DFT results

[r²SCAN] orthorhombic PaRbS3 in Pnma, no. 62: density = 4.59 g/cm³, energy above competing phases = 36 meV/atom, cohesive energy = 4.98 eV/atom
[r2SCAN+rVV10] orthorhombic Br6CsInSn2 in Pmn2_1, no. 31: net magnetic moment = 0.00 μB/atom
[r²SCAN] Tl4WO5 in I4: calculated least direct gap = 2.56 eV
[r2SCAN+rVV10] CsWOF5 in Cm: formation energy = -2.98 eV/atom
[GGA-PBE] hexagonal Os3W in P6_3/mmc, no. 194: formation energy = -0.03 eV/atom
[r²SCAN] hexagonal Al3Pt2 in P6_3/mmc, no. 194: net magnetic moment = 0.00 μB/atom
[HSE] rhombohedral BaFLiS in R-3m, no. 166: calculated band gap = 4.52 eV
[GGA-PBE] Rh2ZrGa in Fm-3m: formation energy = -0.84 eV/atom
[r2SCAN+rVV10] orthorhombic LuMg3S5Tl in Pmm2, no. 25: bulk modulus = 67 GPa
[r²SCAN] tetragonal potassium azide: formation energy = -0.19 eV/atom; vs experiment: formation enthalpy = -0.33 kcal/mol, or -0.00358 eV/atom
[r2SCAN+U] rhombohedral La2NiO6Ti in R-3, no. 148: formation energy = -3.24 eV/atom
[GGA-PBE] hexagonal Pt2SbYb in P6_3/mmc, no. 194: formation energy = -0.78 eV/atom
[r²SCAN] hexagonal BZr2 in P6_3/mmc, no. 194: density = 6.29 g/cm³, energy above competing phases = 31 meV/atom, cohesive energy = 6.36 eV/atom, states at Fermi level = 0.50 per eV per atom
[HSE] monoclinic chlorate of potash: formation energy = -0.69 eV/atom; vs experiment: formation enthalpy = -397.7 kJ/mol (298.15 K, National Bureau of Standards evaluation of thermochemical measurements)
[r²SCAN] Cu2UO2(PO4)2 in C2/m: formation energy = -2.23 eV/atom
[HSE] rhombohedral Sc2O3 (scandia) in R-3c, no. 167: calculated least direct gap = 6.19 eV, density = 3.94 g/cm³, energy above competing phases = 40 meV/atom; vs experiment: Sc2O3 (Ia-3): band gap = 6.3 eV, density = 3.86 g/cm³ (calculated theoretical (pore-free) density)
[HSE] monoclinic Cu2GeTe3 (copper germanium telluride) in Cc, no. 9: calculated least direct gap = 0.43 eV, density = 5.95 g/cm³, energy above competing phases = -8 meV/atom; vs experiment: Cu2GeTe3 (phase not stated): density = 5.92 g/cm³
[r2SCAN+U] rhombohedral Cl9Cr2Cs3 in R3m, no. 160: density = 3.31 g/cm³, energy above competing phases = 7 meV/atom
[HSE] trigonal GaO6PbTa in P312, no. 149: calculated band gap = 2.85 eV
[r²SCAN] orthorhombic Cs2NaS4Ta in Cmc2_1, no. 36: formation energy = -1.46 eV/atom
[r²SCAN] tetragonal Au2Mn2Ni in I4/mmm, no. 139: formation energy = -0.23 eV/atom
[r²SCAN] rhombohedral KAuF6 (potassium hexafluoroaurate) in R-3m, no. 166: volume = 15.1 Å³/atom; vs experiment: volume = 14.83 Å³/atom (diffraction)
[DFT (HSE06)] NiCoO3 in R-3: band gap of the HSE06 run from which G0W0 starts = 1.86 eV
[HSE] triclinic Ba2S4SeV in P-1, no. 2: calculated least direct gap = 2.06 eV
[r2SCAN+rVV10] monoclinic BiCaIO2 in P2_1/m, no. 11: density = 5.98 g/cm³, energy above competing phases = 19 meV/atom, cohesive energy = 4.41 eV/atom
[r2SCAN+rVV10] Cs3As in Fm-3m: density = 4.74 g/cm³, energy above competing phases = 9 meV/atom, cohesive energy = 1.80 eV/atom
[GGA-PBE] hexagonal Al5Gd3Pd in P-62m, no. 189: formation energy = -0.63 eV/atom
[r2SCAN+rVV10] tetragonal Ac2INO5 in P4bm, no. 100: formation energy = -2.29 eV/atom
[r²SCAN] rhombohedral CN3Sb in R-3c, no. 167: calculated band gap = 1.25 eV
[r²SCAN] antiferrodistortive ETO: net magnetic moment = 0.00 μB/atom; vs experiment: saturation moment per atom = 1.386 μB (powder, in a saturating field, 1.3 K, saturation magnetisation above 1.4 T)
[r²SCAN] rhombohedral LaMn6O12V in R-3, no. 148: calculated band gap = 0.00 eV
[r2SCAN+U] tetragonal Ac2NiO6Tc in P4/mmm, no. 123: calculated least direct gap = 1.93 eV